Simulation summary

| Crystal | Symmetry | Case | experimental value | Theory | Remark | Highest-frequency Γ mode without LO–TO splitting [cm⁻¹] |
|---|---|---|---|---|---|---|
| rock-salt CdO | - | - | highest zone-centre phonon = 262 cm⁻¹ (rocksalt, infrared measurements) | HISS | without LO-TO splitting | 259 |
| GaSb3As4 | P-3m1 | on the lattice of GaAl3As4 | - | GGA-PBEsol | without LO-TO splitting | 247 |